Q: What does WC give for Nb<sub>5</sub>VIn<sub>2</sub> in I4/mmm, tetragonal?
A: The cell volume per atom is 17.8 Å³/atom.

Q: What does DFT-PBEsol give for BaZrRhAl in F-43m?
A: The cell volume per atom is 20.3 Å³/atom.

Q: What does DFT-HSE06 give for AgCuIn<sub>2</sub>S<sub>4</sub> in I-4, tetragonal?
A: The cell volume per atom is 23.1 Å³/atom.

Task: estimate the PET-OMat-S (machine-learned potential) result for ordered Sr<sub>0.5</sub>Ca<sub>0.5</sub>Sb<sub>2</sub> in P-1, triclinic (under biaxial strain of +0.5% in the (001) plane).
Answer: cell volume per atom 31.1 Å³/atom

Task: estimate the DFT (LDA) result for Ta<sub>2</sub>AuZn in P4/mmm, tetragonal.
Answer: cell volume per atom 15.6 Å³/atom

Task: estimate the HISS+SOC result for Cu<sub>6</sub>MgAl in Fm-3m, cubic.
Answer: cell volume per atom 12.9 Å³/atom

Q: What does DFT-PBEsol give for Cr<sub>2</sub>NiPt<sub>5</sub> in I4/mmm, tetragonal?
A: The cell volume per atom is 13.9 Å³/atom.

Q: What does MACE-MPA-0 (machine-learned potential) give for Ni3SnN in Pm-3m (-1.5% biaxial strain in the (111) plane)?
A: The cell volume per atom is 11.8 Å³/atom.

Task: estimate the MS-B86bl result for Ru<sub>2</sub>Si in Fm-3m, cubic.
Answer: cell volume per atom 14.5 Å³/atom

Q: What does rVV10 give for Ag2WS4 in I-42m?
A: The cell volume per atom is 24.7 Å³/atom.

Task: estimate the SCAN result for ordered Ga<sub>0.25</sub>Sc<sub>0.75</sub>N in R-3m, rhombohedral.
Answer: cell volume per atom 10.9 Å³/atom

Task: estimate the DFT-PBEsol result for SnGeSi<sub>4</sub> in P3m1, trigonal (P = 2 GPa).
Answer: cell volume per atom 22.1 Å³/atom

Task: estimate the MS-B86bl result for La<sub>6</sub>FeRuBi<sub>2</sub> in R3m, rhombohedral (remark: doubtful).
Answer: cell volume per atom 30.7 Å³/atom

Q: What does rVV10 give for Sc3VO4Cl4 in Fmm2?
A: The cell volume per atom is 18.1 Å³/atom.

Q: What does DFT-r2SCAN give for Cs<sub>2</sub>LaAgI<sub>6</sub> in P-3m1, trigonal?
A: The cell volume per atom is 46.0 Å³/atom.

Q: What does vdW-DF3-opt2 give for GaZn<sub>5</sub> in P-3m1, trigonal?
A: The cell volume per atom is 15.1 Å³/atom.

Q: What does DFT (LDA) give for Al<sub>3</sub>P<sub>2</sub>As in P3m1, trigonal (P = 1 GPa)?
A: The cell volume per atom is 20.6 Å³/atom.

Task: estimate the r2SCAN+rVV10 result for LaLuS<sub>2</sub> in R-3m, rhombohedral.
Answer: cell volume per atom 22.0 Å³/atom

Q: What does vdW-DF3-opt2 give for LaZrNi4Ga2 in P-6m2?
A: The cell volume per atom is 16.0 Å³/atom.

Task: estimate the DFT (LDA) result for MoNiGe in P-6m2, hexagonal.
Answer: cell volume per atom 13.0 Å³/atom

Q: What does OFR2 give for ordered MgS<sub>0.2</sub>Se<sub>0.8</sub> in Immm, orthorhombic?
A: The cell volume per atom is 19.4 Å³/atom.

Task: estimate the Stillinger-Weber (force field) result for ordered Cd<sub>0.2</sub>Hg<sub>0.6</sub>Zn<sub>0.2</sub>Se in Imm2, orthorhombic.
Answer: cell volume per atom 26.9 Å³/atom

Q: What does r2SCAN+rVV10 give for HfW<sub>4</sub>S<sub>10</sub> in C2/m, monoclinic?
A: The cell volume per atom is 19.2 Å³/atom.

Task: estimate the DFT-HSE06 result for open-framework Si (Si24) in Cmcm (-0.5% biaxial strain in the (010) plane).
Answer: cell volume per atom 21.5 Å³/atom
Experiment gives unstrained Si (Fd-3m) a volume of 20.02 Å³/atom (300 K, diffraction).

Q: What does DFT-HSE06 give for Cs<sub>2</sub>KLuCl<sub>6</sub> in Fm-3m, cubic?
A: The cell volume per atom is 35.1 Å³/atom.

Q: What does DFT-r2SCAN give for Sr<sub>2</sub>In in I4/mmm, tetragonal?
A: The cell volume per atom is 41.0 Å³/atom.

Task: estimate the DFT (LDA) result for Ag<sub>2</sub>HgSiS<sub>2</sub>Te<sub>2</sub> in Fmm2, orthorhombic.
Answer: cell volume per atom 25.5 Å³/atom

Task: estimate the vdW-DF3-opt2 result for AuAgSe4 in P2/c.
Answer: cell volume per atom 23.0 Å³/atom

Task: estimate the r2SCAN+D3(BJ) result for InSbS<sub>4</sub> in P2/m, monoclinic.
Answer: cell volume per atom 22.9 Å³/atom

Task: estimate the PET-OMat-S (machine-learned potential) result for Ag<sub>2</sub>HgSiS<sub>4</sub> in I-42m, tetragonal.
Answer: cell volume per atom 23.0 Å³/atom

Q: What does rev-vdW-DF2 give for HfTi<sub>2</sub>Ru in P4/mmm, tetragonal?
A: The cell volume per atom is 16.8 Å³/atom.

Task: estimate the GFN1-xTB (tight binding) result for NbS<sub>2</sub> (niobium disulfide) in R-3m, rhombohedral.
Answer: cell volume per atom 16.0 Å³/atom